Calculated properties

| crystal | symmetry | case | theory | remark | result | measured |
|---|---|---|---|---|---|---|
| Mn₂IrCo₂PdGa₂ | Fmm2, orthorhombic | - | MACE-MPA-0 (machine-learned potential) | - | Voigt–Reuss–Hill shear modulus 62.00 GPa; Hill Young's modulus EH 167.0 GPa; max. Γ phonon freq. (computed cell) 260.6 cm^-1; E − E(P4̄m2 ordering) 33.19 meV per atom; Poisson's ratio νH in the Hill approximation 0.347; polycrystalline P-wave velocity 5.058 km s⁻¹ | - |
| K2ZnSe2 | Ibam | on the lattice of K2MnSe2 | DFT (PBEsol) | - | Voigt–Reuss–Hill shear modulus 10.46 GPa; Hill Young's modulus EH 26.75 GPa; Poisson's ratio νH in the Hill approximation 0.278; polycrystalline P-wave velocity 3.168 km s⁻¹; vt (polycrystal) 1.756 km s⁻¹ | - |
| Rb2NaFeBr6 | Fm-3m | - | PET-OMat-S (machine-learned potential) | not the ground state | polycrystalline P-wave velocity 2.722 km s⁻¹; vt (polycrystal) 1.449 km s⁻¹; Debye temperature ΘD from the average sound velocity 150.1 K | - |
| Zr₂MnSi₂ | C2/m, monoclinic | - | DFT (r2SCAN) | - | bulk elastic modulus 162 GPa | - |
| HfZrVS₆ | P3m1, trigonal | - | rev-vdW-DF2 | - | largest atomic spin magnetic moment 1.112 μB | - |
| RhIn₂ | I4/mcm, tetragonal | - | MACE-MPA-0 (machine-learned potential) | - | average volume per atom 21 Å^3/atom | - |
| MgZnMo₂N₄ | P3̄m1, trigonal | -3.6% [0001] uniaxial strain | PET-OMat-S (machine-learned potential) | - | strain energy per atom 23.31 meV per atom; tension-positive uniaxial stress -21.23 GPa | - |
| SiNiGe | Pnma | - | PET-OMat-S (machine-learned potential) | without LO-TO splitting | highest optical phonon frequency at Γ 383 cm^-1 | - |
| Rh₂CoPb | I4/mmm, tetragonal | - | DFT (r2SCAN) | doubtful: it relaxed to a cell whose proportions differ from the given one's by over 8% | bulk elastic modulus 175 GPa | - |
| NbAl₆ | C2/m, monoclinic | +1.6% [001] uniaxial strain | PET-OMat-S (machine-learned potential) | - | average volume per atom 17 Å^3/atom | - |
| SnPSe | Pnna, orthorhombic | -2% (001) biaxial strain | rev-vdW-DF2 | - | calculated electronic band gap 1.0 eV | - |
| AgZnTe₂ | Aem2, orthorhombic | - | DFT (r2SCAN) | - | density of states within about 0.4 eV of the Fermi energy 0.554 states/eV per atom | - |
| Co₇Pt | Fm3̄m, cubic | +2% (001) biaxial strain | DFT (PBEsol) | - | density of states within about 0.2 eV of the Fermi energy 1.175 states/eV per atom; spin polarization ratio near the Fermi energy -73.76 %; largest atomic spin magnetic moment 1.814 μB; ⟨σ∥⟩ (tension positive) 5.450 GPa | - |
| TiVFeCo | F4̄3m, cubic | +0.8% (001) biaxial strain | DFT (r2SCAN) | doubtful | net spin moment 0.4 μB/atom | - |
| Fe | Fm3̄m, cubic | +1.5% [111] uniaxial strain | hybrid DFT (HSE06) | - | density of states within about 0.2 eV of the Fermi energy 0.456 states/eV per atom; spin polarization ratio near the Fermi energy -61.77 % | - |
| ZnCdP₈ | P1̄, triclinic | same cell size and shape as ZnCdAs₈ | hybrid DFT (HSE06) | - | calculated lowest direct band-gap energy E_dir 1.579 eV | - |
| Ba₂OPo | P4/nmm, tetragonal | - | DFT (PBEsol) | without LO-TO splitting | highest optical phonon frequency at Γ 366 cm^-1 | - |
| cubic ScPb₂TaO₆ | - | - | DFT (PBEsol) | - | harmonic average of the effective mass of holes over crystal directions 0.460 m_0 | - |
| Ni2CoAgIn2 | Amm2 | - | DFT (PBEsol) | - | formation energy 0.1 eV atom⁻¹ | - |
| FeAg₉Zn₂ | P4/mmm, tetragonal | same cell size and shape as FePd₉Zn₂ | DFT (r2SCAN) | - | density of states within about 0.4 eV of the Fermi energy 0.351 states/eV per atom; spin polarization ratio near the Fermi energy -19.15 %; largest atomic spin magnetic moment 3.053 μB | - |
| ZnV₂O₄ | I4₁/amd, tetragonal | - | DFT (PBEsol) | - | lattice constant a 5.848 angstrom; lattice constant c 8.394 angstrom; mass density 5.350 g/cm^3; mean nearest-neighbour distance 1.953 angstrom; shortest V nearest-neighbour distance 1.994 angstrom; longest center-to-vertex distance in the V coordination polyhedron 2.019 angstrom | a = 5.953, c = 8.374 Å (1.8 K, neutron powder diffraction); ZnV2O4 (Fd-3m): density = 5100 kg/m³ |
| Mn₂S₃ | R3̄c, rhombohedral | -1.5% (0001) biaxial strain, out-of-plane dimension fixed | hybrid DFT (HSE06) | - | largest atomic spin magnetic moment 3.370 μB | - |
| C₆H₅NSe₃ | P2₁/m, monoclinic | 1 GPa | rVV10 | - | average volume per atom 14 Å^3/atom | - |
| C4H9NO2Se | P-1 | on the lattice of C4H9NO2S | r2SCANh | - | calculated electronic band gap 5.0 eV | - |
| Ti₄SiC₃ MAX phase | - | same cell size and shape as Ti₄GaC₃ | DFT (r2SCAN) | - | calculated electronic band gap 0.0 eV | - |
| Y3Zn2Ga | P-3m1 | +0.8% biaxial strain in the (0001) plane | hybrid DFT (HSE06) | - | calculated electronic band gap 0.0 eV | - |
| SrMg₃PbN₄ | Cm, monoclinic | -1.5% [001] uniaxial strain | hybrid DFT (HSE06) | - | calculated electronic band gap 1.3 eV | - |
| D019 Fe₃Ga | P6₃/mmc, hexagonal | -1% (0001) biaxial strain | DFT (r2SCAN) | - | net spin moment 1.8 μB/atom | - |
| BaZrO3 | I4/mcm | - | B3LYP | - | calculated electronic band gap 5.2 eV | BaZrO3 (cubic perovskite, Pm-3m): band gap = 5.3 eV |
| Sc₂GeO₅ | C2/c, monoclinic | -1% [010] uniaxial strain | SG4 | - | CBM effective mass 0.91 m_0 | - |
| SnGe₇Se₄Te₄ | Pm, monoclinic | - | hybrid DFT (HSE06) | - | calculated electronic band gap 0.9 eV | - |
| In₂PSb | P4̄m2, tetragonal | 1.5 GPa | optB88-vdW | - | avg. Fermi velocity vF 9.598 10⁵ m/s | - |